First-principles data

Task: estimate the r2SCAN+U result for orthorhombic LiHgPu₂O₈ in Cmmm, #65.
Answer: mercury 5d occupation number per atom 9.7, band center ε_5d − E_VBM of occupied Hg states -5.43 eV, plutonium 6d occupation number per atom 1.5, band center ε_6d − E_VBM of occupied Pu states -3.72 eV, plutonium 5f occupation number per atom 4.8 and band center ε_5f − E_VBM of occupied Pu states -2.16 eV

Task: estimate the r2SCAN meta-GGA result for tetragonal Co₂Pt₃Zn in P4/mmm, #123.
Answer: interband part of Im ε(ω) at a photon energy of 0.5 eV 46, interband part of Im ε(ω) at a photon energy of 0.75 eV 41, interband part of Im ε(ω) at a photon energy of 1 eV 31, interband part of Im ε(ω) at a photon energy of 1.25 eV 27, interband part of Im ε(ω) at a photon energy of 1.5 eV 28 and interband part of Im ε(ω) at a photon energy of 2 eV 23

Q: What does r2SCAN meta-GGA give for orthorhombic CdPd₂PtO₆ in Cmmm, #65?
A: The ε′(633 nm) is 5.4 and the imaginary part of the dielectric constant at a wavelength of 633 nm is 17.

Q: What does r2SCAN meta-GGA give for CaPtZn in Cmcm?
A: The CIE 1976 lightness is 81, the redness (a*) is 3, the yellowness (b*) is 8 and the colour coordinate C* (CIELAB) is 9.

Q: What does r2SCAN+rVV10 give for monoclinic C₆H₅AlO₆P₂ in P2₁/c, #14?
A: The splitting of the top two valence bands is 0.00 eV.

Task: estimate the r2SCAN+rVV10 shifted to the HSE06 gap result for CsC4O3SF9 in P21.
Answer: static refractive index n(0) 1.48, electronic dielectric constant 2.18, index of refraction at 589 nm 1.48, zero-frequency electronic birefringence Δn(0) 0.029, optical anisotropy Δn (589 nm) 0.028 and V-number 86

Q: What does r2SCAN+U give for rhombohedral Na₄Sc₃MoO₈ in R3̄m, #166?
A: The mean local plus induced spin moment per Mo atom is 3 μ_B.

Q: What does r2SCAN+rVV10 give for CsAsP2Se7 in C2?
A: The cesium 5p occupation number per atom is 6.0, the band center ε_5p − E_VBM of occupied Cs states is -7.92 eV, the arsenic 4s occupation number per atom is 2.0, the band center ε_4s − E_VBM of occupied As states is -9.70 eV, the arsenic 4p occupation number per atom is 2.6 and the phosphorus 3p occupation number per atom is 3.0.

Task: estimate the r2SCAN meta-GGA result for Sr2Au4Zn3Bi in P-4m2.
Answer: first-neighbor distance r(Au–Zn) 2.51 Å, first-neighbor distance r(Au–Bi) 2.86 Å and first-neighbor distance r(Sr–Au) 3.44 Å

Q: What does r2SCAN+U shifted to the HSE06 gap give for monoclinic Ca₂MnZrO₆ in P2₁/c, #14?
A: The static refractive index n(0) is 2.19, the electronic dielectric constant is 4.81, the index of refraction at 589 nm is 2.28, the zero-frequency electronic birefringence Δn(0) is 0.012, the optical anisotropy Δn (589 nm) is 0.016 and the V-number is 18.

Q: What does r2SCAN meta-GGA give for orthorhombic Ir₂CuZn₃ in Cmmm, #65?
A: The N(EF) with SOC is 0.16 per eV per atom and the SOC-corrected cohesive energy is 3.72 eV atom⁻¹.

Q: What does r2SCAN meta-GGA give for monoclinic Ca₄CmO(BO₃)₃ in Cm, #8?
A: The first-neighbor distance r(B–O) is 1.37 Å, the dNN(Cm–O) is 2.27 Å and the first-neighbor distance r(Ca–O) is 2.31 Å.

Task: estimate the r2SCAN meta-GGA result for tetragonal Ti₂Ni₉Al in P4/mmm, #123.
Answer: (ρλ)_max (worst transport axis) 34.4 ×10⁻¹⁶ Ω m² and current spin polarization 0.0 %

Q: What does r2SCAN meta-GGA give for hexagonal LaPt₃Cu₂ in P6/mmm, #191?
A: The N(EF) is 0.43 per eV per atom.

Task: estimate the r2SCAN meta-GGA result for tetragonal TlAcTa₂O₇ in P4/mmm, #123.
Answer: E_f -3.01 eV atom⁻¹

Experimentally, Tl2MnSnTe4 (I-42m) has a volume of 31.72 Å³/atom (175 K, diffraction).
Q: What does r2SCAN+rVV10 give for tetragonal Tl₂MnSnTe₄ in I4̄2m, #121?
A: The V/N is 32.1 Å^3/atom.